Simulation summary

monoclinic ordered Zr0.25Ti0.75O2 (space group Cm) by PBEsol => length of lattice vector a 10.55 Å, unit-cell parameter b 3.837 Å, lattice parameter c 7.649 Å, density 4.165 g/cm³, avg. NN distance r_NN 1.927 Å, conventional unit-cell parameter β 110.9 degrees
PbSi2C3 (space group P3m1), at 3 GPa by PBEsol => length of lattice vector a 3.265 Å, lattice parameter c 8.125 Å, density 6.629 g/cm³, avg. NN distance r_NN 1.919 Å, minimum first-shell coordination distance d_min of C 1.826 Å, longest C–X distance (X = first-shell neighbor) 1.977 Å
PbSnO2 (space group P4mm) by rev-vdW-DF2 => length of lattice vector a 3.921 Å, lattice parameter c 4.938 Å, density 7.830 g/cm³, avg. NN distance r_NN 2.259 Å, minimum first-shell coordination distance d_min of Pb 2.360 Å, longest Pb–X distance (X = first-shell neighbor) 2.360 Å
monoclinic indium aluminum oxide (InAlO3) (space group Cm), (001) biaxial strain, ε = -3% by PBEsol => length of lattice vector a 11.70 Å, unit-cell parameter b 3.046 Å, lattice parameter c 6.002 Å, density 5.919 g/cm³, avg. NN distance r_NN 1.895 Å, minimum first-shell coordination distance d_min of O 1.773 Å
GaAlAsSb (space group P3m1) by PBEsol => length of lattice vector a 4.158 Å, lattice parameter c 6.861 Å, density 4.742 g/cm³, avg. NN distance r_NN 2.509 Å, minimum first-shell coordination distance d_min of As 2.466 Å, longest As–X distance (X = first-shell neighbor) 2.512 Å
VAl3O6 (space group R3), +2% biaxial strain in the (0001) plane by PBE => length of lattice vector a 4.986 Å, lattice parameter c 13.14 Å, density 4.014 g/cm³, avg. NN distance r_NN 1.909 Å, minimum first-shell coordination distance d_min of O 1.879 Å, longest O–X distance (X = first-shell neighbor) 2.092 Å
orthorhombic ordered Hf0.5Zr0.5As2 (space group Pmn2_1), (100) biaxial strain, ε = +3% by LDA => length of lattice vector a 3.563 Å, unit-cell parameter b 6.915 Å, lattice parameter c 9.168 Å, density 8.371 g/cm³, avg. NN distance r_NN 2.715 Å, minimum first-shell coordination distance d_min of Zr 2.798 Å
hexagonal tantalum niobium nitride (Ta2NbN3) (space group P-62m) by r²SCAN => length of lattice vector a 5.213 Å, lattice parameter c 2.909 Å, density 12.05 g/cm³, avg. NN distance r_NN 2.092 Å
orthorhombic Ti-Cu-Al compound Ti3Cu2Al (space group Pmmn) by LDA => length of lattice vector a 2.813 Å, unit-cell parameter b 8.350 Å, lattice parameter c 7.192 Å, density 5.853 g/cm³, avg. NN distance r_NN 2.575 Å
monoclinic ordered Sn0.2Ge0.2Si0.6 (space group Cm) by PBEsol => length of lattice vector a 13.33 Å, unit-cell parameter b 4.034 Å, lattice parameter c 9.875 Å, density 3.953 g/cm³, avg. NN distance r_NN 2.418 Å, conventional unit-cell parameter β 119.3 degrees
tetragonal C3N4Ti7 (space group I4mm), (001) biaxial strain, ε = +2% by PBEsol => length of lattice vector a 3.059 Å, lattice parameter c 29.49 Å, density 5.142 g/cm³, avg. NN distance r_NN 2.096 Å, minimum first-shell coordination distance d_min of Ti 2.079 Å, longest Ti–X distance (X = first-shell neighbor) 2.163 Å
orthorhombic niobium tungsten oxide (Nb3WO8) (space group Cmmm), (010) biaxial strain, ε = +1% by r²SCAN => length of lattice vector a 7.056 Å, unit-cell parameter b 6.991 Å, lattice parameter c 5.755 Å, density 6.908 g/cm³, avg. NN distance r_NN 2.009 Å, minimum first-shell coordination distance d_min of Nb 2.026 Å
tetragonal hafnium tantalum niobium nitride (HfTa2Nb2N5) (space group I4mm), (001) biaxial strain, ε = +1.6% by PBEsol => length of lattice vector a 3.146 Å, lattice parameter c 22.14 Å, density 12.06 g/cm³, avg. NN distance r_NN 2.185 Å, minimum first-shell coordination distance d_min of Nb 2.190 Å, longest Nb–X distance (X = first-shell neighbor) 2.338 Å
monoclinic O6Si2Ti (space group C2), +2% strain applied along the [010] axis by r²SCAN => length of lattice vector a 9.296 Å, unit-cell parameter b 5.011 Å, lattice parameter c 5.647 Å, density 2.525 g/cm³, avg. NN distance r_NN 1.641 Å, minimum first-shell coordination distance d_min of Ti 1.808 Å
orthorhombic copper chromium titanium sulfide (CuCrTiS4) (space group Imma), (100) biaxial strain, ε = -0.5% by r²SCAN => length of lattice vector a 7.002 Å, unit-cell parameter b 7.056 Å, lattice parameter c 9.861 Å, density 3.976 g/cm³, avg. NN distance r_NN 2.297 Å, minimum first-shell coordination distance d_min of Cu 2.248 Å; vs measured: unstrained CuCrTiS4 (spinel, Fd-3m): density 3.93 g/cm³ (X-ray density)
elpasolite dipotassium sodium hexafluoroaluminate, (111) biaxial strain, ε = -1% by PBEsol => length of lattice vector a 8.088 Å, density 3.041 g/cm³, avg. NN distance r_NN 2.064 Å, minimum first-shell coordination distance d_min of Na 2.227 Å, longest Na–X distance (X = first-shell neighbor) 2.227 Å, out-of-plane strain normal to (111) 0.760 %; vs measured: unstrained K2NaAlF6 (cubic elpasolite, Fm-3m): a = 8.122 Å; unstrained K2NaAlF6 (elpasolite, Fm-3m): density 2.99 g/cm³ (measured specific gravity)
Ca2RuO4 (space group Cmce), +1.5% uniaxial strain along [010] by PBEsol => length of lattice vector a 12.42 Å, unit-cell parameter b 5.314 Å, lattice parameter c 5.194 Å, density 4.751 g/cm³, avg. NN distance r_NN 2.052 Å, minimum first-shell coordination distance d_min of O 1.919 Å
hexagonal nickel indium tin oxide (NiIn2SnO6) (space group P-6m2), (0001) biaxial strain, ε = +2.4% by PBEsol => length of lattice vector a 3.588 Å, lattice parameter c 11.35 Å, density 6.601 g/cm³, avg. NN distance r_NN 2.008 Å, minimum first-shell coordination distance d_min of In 2.175 Å, longest In–X distance (X = first-shell neighbor) 2.495 Å
orthorhombic barium ruthenium cobalt oxide (Ba4RuCoO8) (space group Cmmm) by PBE+U => length of lattice vector a 5.821 Å, unit-cell parameter b 13.06 Å, lattice parameter c 5.814 Å
trigonal Ag-Cu-Al compound Ag8Cu7Al (space group P3m1), +0.75% strain applied along the [11-20] axis by PBE => length of lattice vector a 2.815 Å, lattice parameter c 35.51 Å, density 9.040 g/cm³, avg. NN distance r_NN 2.688 Å, minimum first-shell coordination distance d_min of Al 2.551 Å, longest Al–X distance (X = first-shell neighbor) 2.840 Å
orthorhombic Fe-Pt-Pd-Ni compound FePtPdNi (space group Pmmm), +2% strain applied along the [001] axis by PBE => length of lattice vector a 3.653 Å, unit-cell parameter b 3.826 Å, lattice parameter c 3.943 Å, density 12.54 g/cm³, avg. NN distance r_NN 2.645 Å, minimum first-shell coordination distance d_min of Pd 2.645 Å
hexagonal ordered Hf0.5Zr0.5N (space group P-6m2) by PBEsol => length of lattice vector a 3.142 Å, lattice parameter c 5.412 Å, density 10.69 g/cm³, avg. NN distance r_NN 2.256 Å, minimum first-shell coordination distance d_min of Hf 2.250 Å, longest Hf–X distance (X = first-shell neighbor) 2.250 Å
rhombohedral palladium cobalt silicide (PdCoSi4) (space group R-3m), pressure: 1.5 GPa by r²SCAN => length of lattice vector a 3.853 Å, lattice parameter c 19.49 Å, density 5.523 g/cm³, avg. NN distance r_NN 2.310 Å, average distance from the Pd site to its 8 nearest neighbors 2.462 Å
trigonal magnesium zinc oxide (Mg2ZnO3) (space group P-3m1), (0001) biaxial strain, ε = -2.4% by PBEsol => length of lattice vector a 2.925 Å, lattice parameter c 7.402 Å, density 4.905 g/cm³, avg. NN distance r_NN 2.081 Å, minimum first-shell coordination distance d_min of Zn 2.119 Å, longest Zn–X distance (X = first-shell neighbor) 2.119 Å
triclinic copper manganese oxide (CuMnO2) (space group P-1) by r²SCAN => length of lattice vector a 2.878 Å, unit-cell parameter b 3.130 Å, lattice parameter c 5.887 Å, density 5.446 g/cm³, avg. NN distance r_NN 1.855 Å, minimum first-shell coordination distance d_min of O 1.832 Å; vs measured: a = 2.88 Å (2 K, neutron powder diffraction, on the paper's own axes); CuMnO2 (crednerite, C2/m): density 5380 kg/m³
Pb2ZrTiO6 (space group P4/mmm) by PBE => length of lattice vector a 4.094 Å, lattice parameter c 8.107 Å, density 7.938 g/cm³, avg. NN distance r_NN 2.163 Å
monoclinic AsGa3PSb (space group Cm) by PBE => length of lattice vector a 13.63 Å, unit-cell parameter b 4.114 Å, lattice parameter c 5.813 Å, density 4.920 g/cm³, avg. NN distance r_NN 2.456 Å, conventional unit-cell parameter β 115.2 degrees
orthorhombic sodium cobalt indium fluoride (Na2CoInF7) (space group Ima2) by PBE+U => length of lattice vector a 10.72 Å, unit-cell parameter b 7.763 Å, lattice parameter c 7.536 Å
rhombohedral cesium sodium chromium fluoride (Cs2NaCr3F12) (space group R-3m) by PBE+U => length of lattice vector a 7.486 Å, lattice parameter c 18.88 Å
cubic ordered Al0.75Ga0.25N (space group Pm-3m) by PBEsol => length of lattice vector a 4.095 Å, density 4.999 g/cm³, avg. NN distance r_NN 2.047 Å, minimum first-shell coordination distance d_min of N 2.047 Å, longest N–X distance (X = first-shell neighbor) 2.047 Å
trigonal CSeSi2Te5 (space group P3m1) by rev-vdW-DF2 => length of lattice vector a 3.943 Å, lattice parameter c 16.41 Å, density 5.899 g/cm³, avg. NN distance r_NN 2.727 Å, minimum first-shell coordination distance d_min of Te 2.482 Å, longest Te–X distance (X = first-shell neighbor) 3.010 Å
monoclinic TiCl4 (titanic chloride) (space group C2/c) by PBE+D3(BJ) (remark: doubtful) => length of lattice vector a 11.68 Å, unit-cell parameter b 7.197 Å